First-principles data

r²SCAN predicts that orthorhombic Ca2MgS3 (space group Immm, no. 71) has a lattice parameter a of 3.899 Å, a cell length b of 5.594 Å, a c-axis length of 11.72 Å, a volumetric mass density of 2.606 g/cm³, a mean nearest-neighbor separation of 2.715 Å and a mean S–neighbor distance (6 nearest neighbors) of 2.774 Å.
GGA-PBEsol predicts that cubic Na2S has a lattice parameter a of 6.507 Å, a volumetric mass density of 1.882 g/cm³ and a mean nearest-neighbor separation of 2.817 Å. In experiments on it, a = 6.539 Å (antifluorite) and the density is 1.856 g/cm³ (293 K).
HSE predicts that tetragonal Cs2K2Mg4SbAs3 (space group I4mm, no. 107) has a lattice parameter a of 6.606 Å, a c-axis length of 17.09 Å, a volumetric mass density of 3.506 g/cm³, a mean nearest-neighbor separation of 3.024 Å, a distance from antimony to the closest atom in its first coordination shell of 2.887 Å and a longest Sb bond length in the first coordination shell of 2.887 Å.
r²SCAN gives GaAlN2 (space group Pmc21) (-3% biaxial strain in the (001) plane) a lattice parameter a of 3.053 Å, a cell length b of 5.279 Å, a c-axis length of 5.170 Å, a volumetric mass density of 4.972 g/cm³, a mean nearest-neighbor separation of 1.869 Å and a distance from nitrogen to the closest atom in its first coordination shell of 1.853 Å.
r²SCAN predicts that trigonal Al3B3As4Sb2 (space group P3m1, no. 156) (biaxially strained by -0.75% in the (0001) plane) has a lattice parameter a of 3.782 Å, a c-axis length of 19.14 Å, a volumetric mass density of 4.599 g/cm³, a mean nearest-neighbor separation of 2.284 Å, a distance from antimony to the closest atom in its first coordination shell of 2.274 Å and a longest Sb bond length in the first coordination shell of 2.518 Å.
r²SCAN predicts that monoclinic Y2Ag2Se3S (space group Cm, no. 8) (pressurized to 8 GPa) has a lattice parameter a of 13.66 Å, a cell length b of 4.046 Å, a c-axis length of 6.758 Å, a volumetric mass density of 6.241 g/cm³, a mean nearest-neighbor separation of 2.580 Å and a distance from yttrium to the closest atom in its first coordination shell of 2.680 Å.
r²SCAN predicts that rhombohedral LaPdCuZn (space group R3m, no. 160) has a lattice parameter a of 4.359 Å, a c-axis length of 14.62 Å, a volumetric mass density of 7.752 g/cm³ and a mean nearest-neighbor separation of 2.667 Å.
HSE06+D3 predicts that 3R-WS2 (space group R3m, no. 160) has a lattice parameter a of 3.145 Å, a c-axis length of 18.92 Å, a volumetric mass density of 7.624 g/cm³, a mean nearest-neighbor separation of 2.391 Å, a distance from sulfur to the closest atom in its first coordination shell of 2.391 Å and a longest S bond length in the first coordination shell of 2.391 Å. Measurements on it find a = 3.162, c = 18.35 Å (3R) and a density of 7.73 g/cm³ (3R).
r²SCAN predicts that tetragonal Zr2Ti2GeSi (space group P4mm, no. 99) (biaxially strained by +2% in the (001) plane) has a lattice parameter a of 3.889 Å, a c-axis length of 7.298 Å, a volumetric mass density of 5.701 g/cm³, a mean nearest-neighbor separation of 2.738 Å, a distance from titanium to the closest atom in its first coordination shell of 2.684 Å and a longest Ti bond length in the first coordination shell of 2.750 Å.
r2SCAN+D3(BJ) predicts that monoclinic ZrS3 (space group P21/m, no. 11) (biaxially strained by -3.6% in the (001) plane) has a lattice parameter a of 4.949 Å, a cell length b of 3.502 Å, a c-axis length of 9.163 Å, a volumetric mass density of 3.948 g/cm³, a mean nearest-neighbor separation of 2.324 Å and a distance from zirconium to the closest atom in its first coordination shell of 2.584 Å. Measurements on ZrS3 (P21/m) find a = 5.124, b = 3.624, c = 8.98 Å (diffraction, on the paper's own axes). Measurements on unstrained ZrS3 (monoclinic, P21/m) find a density of 3.66 g/cm³ (298 K).
r²SCAN gives YSc2InN4 (space group Pmm2) (+2% biaxial strain in the (010) plane) a lattice parameter a of 3.357 Å, a cell length b of 4.599 Å, a c-axis length of 6.702 Å, a volumetric mass density of 5.611 g/cm³, a mean nearest-neighbor separation of 2.296 Å and a distance from scandium to the closest atom in its first coordination shell of 2.282 Å.
r²SCAN gives orthorhombic CdPtSn2O6 (space group Cmmm, no. 65) (pressurized to 1.5 GPa) a lattice parameter a of 7.474 Å, a cell length b of 10.32 Å, a c-axis length of 3.236 Å, a volumetric mass density of 8.523 g/cm³, a mean nearest-neighbor separation of 2.061 Å and a distance from tin to the closest atom in its first coordination shell of 2.068 Å.
r2SCAN+D3(BJ) predicts that Te2As2Se (space group C2/m) has a lattice parameter a of 6.840 Å, a cell length b of 3.946 Å, a c-axis length of 10.08 Å, a volumetric mass density of 6.065 g/cm³, a mean nearest-neighbor separation of 2.797 Å and a mean As–neighbor distance (6 nearest neighbors) of 2.808 Å.
r²SCAN predicts that rhombohedral HfZrRh2Sb2 (space group R3m, no. 160) has a lattice parameter a of 4.439 Å, a c-axis length of 21.75 Å, a volumetric mass density of 9.650 g/cm³ and a mean nearest-neighbor separation of 2.707 Å.
r²SCAN predicts that tetragonal InAlSb2 (space group P-4m2, no. 115) has a lattice parameter a of 4.501 Å, a c-axis length of 6.361 Å, a volumetric mass density of 4.965 g/cm³, a mean nearest-neighbor separation of 2.726 Å and a minimum pair distance r_min around In sites of 2.819 Å.
r²SCAN gives CaLa2Te3 (space group P-3m1) a lattice parameter a of 4.561 Å, a c-axis length of 11.23 Å, a volumetric mass density of 5.751 g/cm³, a mean nearest-neighbor separation of 3.189 Å, a distance from lanthanum to the closest atom in its first coordination shell of 3.188 Å and a longest La bond length in the first coordination shell of 3.318 Å.